compound	symmetry	method	remark	result	experimental value
L12 TaRh₃	-	optB88-vdW	-	magnetization M 0.00 μ_B/atom	-
tantalum pentachloride	C2/m, no. 12	PBE+D3	-	cell length a 18.494 Å; length of lattice vector b 17.908 Å; length of lattice vector c 5.876 Å; β 90.57 deg	-
inverse spinel copper(II) ferrite	Imma, no. 74	PBE+U	-	computed bandgap energy 0.49 eV	-
L21 Mn₂VGa	-	r²SCAN	-	atomization energy per atom 3.80 eV atom⁻¹	-
ferroelectric tin hypothiodiphosphate	-	HSE	it relaxed far from the starting structure	computed bandgap energy 2.93 eV	-
barium zinc tungstate	Fm3̄m, no. 225	r2SCAN+rVV10, corrected for spin-orbit coupling	-	computed Eg^dir 3.52 eV	-
beta-dimolybdenum nitride	-	OFR2	-	C33 417 GPa; C44 46.2 GPa; C66 156 GPa	-
monoclinic copper(II) oxide	C2/c, no. 15	RPBE	-	cell volume per atom 11.6 A^3/atom	volume = 10.11 Å³/atom (diffraction)